Crystal, Symmetry, Case, Method, Remark, Result, expt.
ZrTaNb2N4, P2/m, at 2.5 GPa, LAK, -, calculated band gap 0.00 eV, -
cubic RuCu2, "Fm-3m, #225", lattice fixed to that of CoCu2, PET-OMat-S (machine-learned potential), -, elastic constant C11 207.8 GPa; elastic constant C12 236.5 GPa; elastic constant C44 -38.10 GPa, -
monoclinic CoRu3Si4, "Pm, #6", -, DFT (PBE), -, shortest distance from Si to its first shell of neighbours 2.350 Å; longest distance from Si to its first shell of neighbours 2.959 Å, -
hexagonal SiGe, "P63/mmc, #194", -, DFT (r2SCAN), doubtful, density of states within about 0.2 eV of the Fermi level 0.331 states/eV per atom, -
cubic CdZnAl4O8, "F-43m, #216", under uniaxial strain of +4.5% in the [110] direction, DFT-LDA, -, mean electron mass 0.30 m_e, -
hexagonal Co6TiSiGe5, "P6mm, #183", under uniaxial strain of -0.75% in the [0001] direction, DFT (PBEsol), -, net moment 0.00 μB/atom, -
orthorhombic Mg7ZnSe8, "Cmmm, #65", -, MACE-MPA-0 (machine-learned potential), -, bulk modulus 63 GPa, -
ZnTe (zinc telluride), -, (001) in-plane biaxial strain of +1.2%, revPBE+D3(BJ), -, "energy relative to the unstrained cell 1.297 meV/atom; mean in-plane stress, positive in tension 0.712 GPa", -
CaCu5-type LaCo5, P6/mmm, -, LDA (VWN), -, net moment 1.10 μB/atom, "saturation moment per atom = 1.18 μB (CaCu5 type, 4.2 K)"
monoclinic In2SbAsSeTe5, "Pm, #6", (001) in-plane biaxial strain of -1%, PBE+D3(BJ), -, volume 28.5 Å³/atom, -
rutile-type zirconium dioxide, "P42/mnm, #136", -, r2SCAN+rVV10, -, volume 12.8 Å³/atom, ZrO2 (P21/c): volume = 11.88 Å³/atom (diffraction)
orthorhombic Ru3Ni, "Immm, #71", at p = 1.5 GPa, DFT-LDA, -, density of states within about 0.2 eV of the Fermi level 1.108 states/eV per atom; mean Fermi velocity 3.484 10⁵ m/s, -